Simulation summary

1. MgZnNF [P-6m2], (0001)-plane biaxial strain: -2%: DFT-PBEsol a-axis lattice constant 3.440 Å, lattice parameter c 4.508 Å, density 4.410 g cm⁻³, average nearest-neighbor distance 1.986 Å, smallest first-neighbour distance of zinc 1.986 Å, d_max from Zn to its first coordination shell 2.254 Å
2. RhSb3 [Im-3], (001)-plane biaxial strain: +1.2%: DFT (LDA) energy difference ΔE with respect to the unstrained lattice 4.735 meV/atom, mean in-plane stress (negative in compression) 2.601 GPa
3. NbTaTe4 [P-6m2]: rev-vdW-DF2 formation enthalpy -0.4 eV/atom
4. Sc2O3 [R-3c], ε = +2% along [0001], all other strain components zero: DFT-PBEsol calculated energy band gap 4.1 eV; vs experiment: unstrained Sc2O3 (cubic, Ia-3): band gap 6.0 eV
5. Ti3MoN2 [Imm2]: DFT (LDA) V/N 12 Å³ per atom
6. WMoS4, 2D form, uniaxial strain ε_yy = +1.5%, y in-plane and ⊥ shortest lattice vector: DFT-r2SCAN energy difference ΔE with respect to the unstrained lattice 2.826 meV/atom, in-plane uniaxial stress (+ tensile, − compressive) 2.075 N/m
7. ZnGaAlO4 [Imma], +1.5% biaxial strain in the (100) plane: DFT-r2SCAN V/N 10 Å³ per atom
8. cubic perovskite SrRuO3, 12 GPa: DFT-PBE (remark: not the ground state) magnetization M 0.3 μ_B/atom; vs experiment: SrRuO3 (orthorhombic) at ambient pressure: saturation moment per atom 0.28 μB (low temperature)
9. In4AlP5 [R3m]: DFT-PBEsol calculated smallest direct gap 0.891 eV; vs experiment: Al0.2In0.8P (P63mc): band gap 1.8 eV (nanostructure, 300 K, broad cathodoluminescence peak assigned to the shell)
10. TiSnS4, 2D form, -1.2% in-plane biaxial strain: DFT-PBE average nearest-neighbor distance 2.476 Å, vertical height h between the lowest and highest atoms 2.942 Å, smallest first-neighbour distance of sulfur 2.447 Å, d_max from S to its first coordination shell 2.611 Å
11. TiS2 [P6_3/mmc], uniaxial strain ε = -1.5% along [0001]: GFN1-xTB (tight binding) (remark: doubtful: it relaxed to a cell whose proportions differ from the given one's by over 8%) V/N 17 Å³ per atom; vs experiment: unstrained TiS2 (C2/m): volume 39.12 Å³/atom (diffraction)
12. Pb4SSe3 [Imm2]: DFT (LDA) density 6.953 g cm⁻³, average nearest-neighbor distance 2.887 Å, a-axis lattice constant 5.037 Å, lattice parameter b 12.01 Å, lattice parameter c 8.664 Å, average distance from the Pb site to its 4 nearest neighbors 2.918 Å
13. TiCoCuAl [P4mm]: PET-OMat-S (machine-learned potential) V/N 13 Å³ per atom
14. InGa3Al2N6 [P3m1]: PBE+D3 hole effective mass (harmonic mean over directions) 0.586 m0
15. MnCoNi2 [Pmmm], uniaxial strain ε = +0.5% along [100]: DFT-PBEsol V/N 11 Å³ per atom
16. Au2CuSn3 [C2/m], uniaxial strain ε = -2% along [010]: DFT-PBEsol (remark: doubtful) energy difference ΔE with respect to the unstrained lattice 0.861 meV/atom
17. HgZnTe2 [R3m], -1% biaxial strain in the (11-20) plane: PET-OMat-S+D3(BJ) (machine-learned potential) V/N 31 Å³ per atom
18. Cd3Zn3S5Se [P3m1]: DFT-PBEsol V/N 22 Å³ per atom
19. CaVAsO6 [Cm], (001)-plane biaxial strain: +1%: rev-vdW-DF2 calculated smallest direct gap 2.211 eV
20. Ca4AuMnO6 [Cmcm]: PBE+U maximum local spin moment 4.200 μB
21. TiMoTe4 [C2/m], ε = +2% along [010], all other strain components zero: DFT (LDA) density of states N(E) averaged over approximately E_F ± 0.4 eV 0.723 states/eV per atom
22. FeBr3 [R-3], -2.4% biaxial strain in the (0001) plane: rVV10 wavenumber of the lowest-lying optical phonon at the Brillouin zone centre (negative if imaginary) 47.43 cm-1
23. rutile (TiO2), (001)-plane biaxial strain: +1.5%: GFN1-xTB (tight binding) wavenumber of the lowest-lying optical phonon at the Brillouin zone centre (negative if imaginary) -172.5 cm-1
24. La2GeSiO7 [Cm]: SevenNet-l3i5 (machine-learned potential) wavenumber of the lowest-lying optical phonon at the Brillouin zone centre (negative if imaginary) 58.91 cm-1
25. BaMnAsBi [I4/mmm]: DFT-PBE Debye temperature derived from elastic moduli 212.7 K
26. L12 Pd3Sn [Pm-3m]: DFT-PBE V/N 17 Å³ per atom; vs experiment: volume 15.61 Å³/atom (diffraction)
27. MnFe2Pt2Ni7 [Pmmm]: PET-OMat-S (machine-learned potential) formation enthalpy -0.2 eV/atom
28. Hg2ZnTe3 [C2], (100)-plane biaxial strain: -1%: DFT-PBEsol (remark: without LO-TO splitting) highest optical phonon frequency at Γ 199 cm-1
29. rutile HfO2 [P42/mnm]: DFT-PBEsol calculated smallest direct gap 4.082 eV; vs experiment: HfO2 (monoclinic, P21/c): smallest direct gap 5.61 eV (powder, 300 K, diffuse reflectance)
30. ZrTi3Si4 [P2_1/m]: PET-MAD-S 1.6 (machine-learned potential) G_H 92.69 GPa, Hill-averaged Young's modulus 226.2 GPa, ν_VRH 0.220, longitudinal wave speed c_L in a polycrystal 7.473 km s⁻¹, polycrystalline transverse sound velocity 4.477 km s⁻¹, Debye temperature derived from elastic moduli 590.4 K
31. fcc Sb: DFT-r2SCAN V/N 27 Å³ per atom; vs experiment: volume 24.49 Å³/atom (diffraction)
32. NbReS4 [R3m], 1.5 GPa: PBE+D3(BJ) density of states N(E) averaged over approximately E_F ± 0.2 eV 0.593 states/eV per atom, spin polarization P close to the Fermi level 14.74 %, maximum local spin moment 0.253 μB